Simulation summary

compound; space group; case; functional; remark; result; measured
MnP-type GePt; -; -; PET-OMAD-S (machine-learned potential); -; formation energy per atom -0.51 eV atom⁻¹; formation enthalpy -91 kJ/mol, or -0.47 eV per atom (by direct synthesis calorimetry)
tetragonal AuLiLu2O2Te2; P-4m2, no. 115; -; MACE-MPA-0 (machine-learned potential); -; frequency of the lowest Γ-point optical mode (negative values denote imaginary frequencies) 18.80 cm-1; -
orthorhombic S2Sc3Se; Cmcm, no. 63; -; r²SCAN; -; "density of states within about 0.4 eV of the Fermi energy 0.606 states/eV per atom; highest zone-center phonon frequency of the computed cell 302.7 cm-1; energy relative to the composition-weighted average of ScS and ScSe in their P63/mmc forms 10.31 meV per atom"; -
ZrNbAs; I4/mmm; +1.6% biaxial strain in the (001) plane, other dimensions held; r²SCAN; -; "average nearest-neighbor distance ⟨dNN⟩ 2.793 Å; shortest Nb nearest-neighbour distance 2.803 Å; first-shell Nb bond distance (max.) 2.806 Å"; -
Pb2STe; Pmn21; -; HSE06; -; computed min. direct gap 0.984 eV; -
2H-WS2; P63/mmc; +2.25% uniaxial strain along [11-20], other dimensions held; HSE06+D3(BJ); -; computed min. direct gap 2.078 eV; unstrained WS2 (P63/mmc): smallest direct gap 1.97 eV (spectroscopic ellipsometry)
rhombohedral AlBrFI; R3m, no. 160; in the ScFBrI lattice; DD-PBE0; -; computed band gap Eg 2.66 eV; -
rhombohedral Pb2S5Te2Zn5; R3m, no. 160; in the Cd2Zn5S5Te2 lattice; r2SCANh+SOC; -; computed min. direct gap 1.114 eV; -
orthorhombic Ba2O3Zn; Immm, no. 71; -; SevenNet-l3i5 (machine-learned potential); -; mean atomic volume 18.2 A^3/atom; Ba2O3Zn (C2/c): volume 17.36 Å³/atom (diffraction)
monoclinic Cl6HgPt; C2/m, no. 12; -1.5% axial strain in the [001] direction; HSE06+D3; -; computed band gap Eg 2.57 eV; -
monoclinic Ge7Si; Cm, no. 8; strained +6.75% in shear between [100] and [010]; GFN1-xTB (tight binding); -; "energy difference ΔE with respect to the unstrained lattice 10.10 meV per atom; τ_shear 1.984 GPa"; -
YInAl2N4; I-4; +1.5% biaxial strain in the (001) plane; B3PW91; -; "computed min. direct gap 3.592 eV; energy difference ΔE with respect to the unstrained lattice 2.289 meV per atom; mean biaxial stress (tension positive) 1.821 GPa"; -
InAl3P2As2; P-4m2; +1% uniaxial strain along [110]; r²SCAN; -; "frequency of the lowest Γ-point optical mode (negative values denote imaginary frequencies) 64.44 cm-1; κl,avg (300 K) 21.60 W/m·K; lattice thermal conductivity perpendicular to the c axis at room temperature 25.94 W/m·K; c-axis lattice thermal conductivity at room temperature 12.93 W/m·K; lattice thermal conductivity (κxx + κyy + κzz)/3 at room temperature with one isotope per element 21.63 W/m·K"; -
InAl2P2N; I-4m2; -; r²SCAN; -; mean atomic volume 17.8 A^3/atom; -
hexagonal AlLaSn; P-6m2, no. 187; -; PET-OMat-S (machine-learned potential); -; formation energy per atom -0.60 eV atom⁻¹; -
orthorhombic Ge2PbSi5; Pmm2, no. 25; -; GFN1-xTB (tight binding); -; bulk modulus K 68 GPa; -
GeBi2Te4; R-3m; -1.5% uniaxial strain along [1-100]; HSE06; -; computed band gap Eg 1.02 eV; unstrained GeBi2Te4 (R-3m): band gap 0.2 eV
ZnS; P3m1; -; PBEsol; without LO-TO splitting; maximum zone-center phonon frequency (no LO-TO splitting) 339 cm-1; ZnS (F-43m): highest zone-centre phonon 277 cm⁻¹ (Raman scattering at room temperature)
Pt3Cd; Pm-3m; +0.8% biaxial strain in the (001) plane; r²SCAN; -; computed band gap Eg 0.00 eV; -
hexagonal Ba2CuP2Pd; P-6m2, no. 187; -; LDA; -; mean atomic volume 22.6 A^3/atom; -
ZnAlSbTe; R3m; -; PET-OMAD-S+D3(BJ) (machine-learned potential); -; "VRH shear modulus G 26.48 GPa; Young's modulus (Voigt–Reuss–Hill average) 68.30 GPa; stiffness matrix element C11 94.55 GPa; stiffness matrix element C12 36.53 GPa; stiffness matrix element C13 30.49 GPa; stiffness matrix element C33 103.4 GPa"; -
rhombohedral Cd4S4SeZn; R3m, no. 160; (0001) in-plane biaxial strain of +2.4%; PBEsol; -; frequency of the lowest Γ-point optical mode (negative values denote imaginary frequencies) 29.75 cm-1; -
tetragonal CdGe2P4Zn; I-4, no. 82; -; PBEsol; -; mean atomic volume 20.9 A^3/atom; -
Li2BF5; I41/amd; -; r2SCAN+D3(BJ); -; "average ε∞ 1.847; direction-averaged n(0) 1.359; Δn (ne − no) -0.010"; -
orthorhombic Mo7Ta; Cmmm, no. 65; -; PET-OMAD-S (machine-learned potential); -; mean atomic volume 15.6 A^3/atom; -
tetragonal AgAlPd2; P4/mmm, no. 123; -; HSE06; -; ΘD (elastic) 306.7 K; -
1T-NbSe2; -; +0.75% axial strain in the [1-100] direction; rVV10; -; ⟨ε⊥⟩ -0.185 %; -
cubic AlTiZr2; Fm-3m, no. 225; -; PBEsol+DMFT; -; "largest local d moment surviving at long times in the paramagnet 1.094 μ_B; max. instantaneous d moment 1.883 μ_B; QP mass enhancement 1.924"; -
TiNiGe; P-62m; -; r2SCAN+rVV10; -; formation energy per atom -0.69 eV atom⁻¹; -
CsCaSbBr6; P312; -; MS-PBEl; -; formation energy per atom -1.45 eV atom⁻¹; -
tetragonal Co2NbRu; P4/mmm, no. 123; -; HSE12s; -; frequency of the lowest Γ-point optical mode (negative values denote imaginary frequencies) 184.3 cm-1; -
tetragonal Bi2O2Se; I4/mmm, no. 139; +0.5% axial strain in the [100] direction; r²SCAN; -; "energy difference ΔE with respect to the unstrained lattice 0.196 meV per atom; axial stress under uniaxial loading (tensile positive) 0.657 GPa"; -